{"compound": "niobium phosphide", "space_group": "P-6m2, #187", "system": "biaxially strained by +1.5% in the (0001) plane, cell otherwise fixed", "method": "PET-MAD-S 1.6 (machine-learned potential)", "strain-induced change in total energy [meV/atom]": 7.939, "mean biaxial stress (tension positive) [GPa]": 5.166}
{"compound": "niobium arsenide", "space_group": "I41md, #109", "system": "biaxially strained by -1.5% in the (100) plane", "method": "PBEsol", "strain-induced change in total energy [meV/atom]": 6.540, "mean biaxial stress (tension positive) [GPa]": -3.826}
{"compound": "BaTaNb2O6", "space_group": "Cm, #8", "method": "RPBE", "remark": "doubtful: it includes the strain energy of another functional's geometry", "formation enthalpy [eV per atom]": -2.02}
{"compound": "AgCuAl", "space_group": "P3m1, #156", "system": "+6.75% shear, axes [1-100] and [11-20]", "method": "PBE", "remark": "doubtful: the k-mesh, or the interpolation on it, may be too coarse", "density of states within about 0.2 eV of the Fermi energy [states/eV per atom]": 0.290}
{"compound": "layered perovskite Sr2RuO4", "space_group": "I4/mmm", "method": "PBEsol", "density of states within about 0.4 eV of the Fermi energy [states/eV per atom]": 0.458}
{"compound": "Ti2NbCN2", "space_group": "I4mm, #107", "method": "PBE", "density of states within about 0.2 eV of the Fermi energy [states/eV per atom]": 0.315}
{"compound": "Ru3IrO8", "space_group": "C2/m, #12", "system": "biaxially strained by +1.5% in the (001) plane, cell otherwise fixed", "method": "GFN1-xTB (tight binding)", "strain-induced change in total energy [meV/atom]": 6.122, "mean biaxial stress (tension positive) [GPa]": 5.596}
{"compound": "CoPt2NiSi4", "space_group": "Pm", "method": "PBEsol", "cell volume per atom [Å³/atom]": 13.2}
{"compound": "barium indium tantalate", "space_group": "P4/mmm, #123", "method": "PBE", "remark": "doubtful", "conduction-band effective mass [m₀]": 0.45}
{"compound": "GaGe2SbS5", "system": "sheet, on the lattice of ScGe2SbS5", "method": "PBE", "calculated band gap [eV]": 0.71}
{"compound": "Al3B5N8", "space_group": "Cm", "method": "r2SCAN", "harmonic average of the effective mass of holes over crystal directions [m₀]": 0.703}
{"compound": "Sc5InN6", "space_group": "P2/m, #10", "system": "+2% axial strain in the [010] direction", "method": "PBE", "distance from nitrogen to the furthest atom in its first coordination sphere [Å]": 2.343, "average transverse strain [%]": -0.386}
{"compound": "wurtzite gallium arsenide", "space_group": "P63mc, #186", "method": "PBEsol", "single-crystal elastic constant C13 [GPa]": 29.22, "single-crystal elastic constant C33 [GPa]": 150.5, "single-crystal elastic constant C44 [GPa]": 33.86, "isotropic Poisson ratio (VRH)": 0.247, "HV (empirical estimate) [GPa]": 6.244, "aggregate compressional wave velocity VP [km/s]": 4.879, "observed": "GaAs (F-43m): Poisson's ratio = 0.25, longitudinal speed of sound = 5.24 km/s; GaAs (cubic, F-43m): Knoop hardness = 750 kgf/mm² (298 K)"}
{"compound": "InGaAlP3", "space_group": "P3m1, #156", "system": "-2.25% axial strain in the [1-100] direction", "method": "PBE", "cell parameter a [Å]": 3.939, "unit cell dimension c [Å]": 9.846, "volumetric mass density [g cm⁻³]": 3.765, "average nearest-neighbor distance ⟨dNN⟩ [Å]": 2.400, "distance from phosphorus to the closest atom in its first coordination shell [Å]": 2.372, "distance from phosphorus to the furthest atom in its first coordination sphere [Å]": 2.574}
{"compound": "α-cesium chloride", "method": "PBE0", "calculated lowest direct band-gap energy E_dir [eV]": 7.076, "observed": "band gap = 8.3 eV"}
{"compound": "L12 Ni3Pt", "space_group": "Pm-3m, #221", "method": "PBEsol", "cell volume per atom [Å³/atom]": 11.7}
{"compound": "SnGeSi10", "space_group": "Cm, #8", "system": "+2.25% shear, axes [001] and [010]", "method": "PBE", "strain-induced change in total energy [meV/atom]": 1.993, "shear stress component [GPa]": 1.298}
{"compound": "RuCoGeSi", "space_group": "Pmn21, #31", "method": "PBEsol", "cell volume per atom [Å³/atom]": 13.0}
{"compound": "MnZn4Se5", "space_group": "R3m, #160", "method": "PBEsol", "formation enthalpy [eV per atom]": -0.57}
{"compound": "Cu2SnPAs", "space_group": "P4mm, #99", "method": "SCAN", "remark": "doubtful", "density of states within about 0.2 eV of the Fermi energy [states/eV per atom]": 0.310}
{"compound": "ZrGeTe", "space_group": "P4/nmm, #129", "method": "LDA", "cell volume per atom [Å³/atom]": 20.6, "observed": "volume = 21.42 Å³/atom (diffraction)"}
{"compound": "YInN2", "space_group": "Pm", "method": "PBEsol", "volumetric mass density [g cm⁻³]": 7.165, "average nearest-neighbor distance ⟨dNN⟩ [Å]": 2.341, "cell parameter a [Å]": 5.845, "length of lattice vector b [Å]": 3.397, "unit cell dimension c [Å]": 8.115, "angle between the a and c axes of the conventional cell [deg]": 90.15}
{"compound": "MoS2", "system": "sheet", "method": "PBEsol", "CBM depth below vacuum [eV]": 4.13}
{"compound": "Sn3Ge5", "space_group": "Pm", "method": "PBEsol", "formation enthalpy [eV per atom]": 0.08}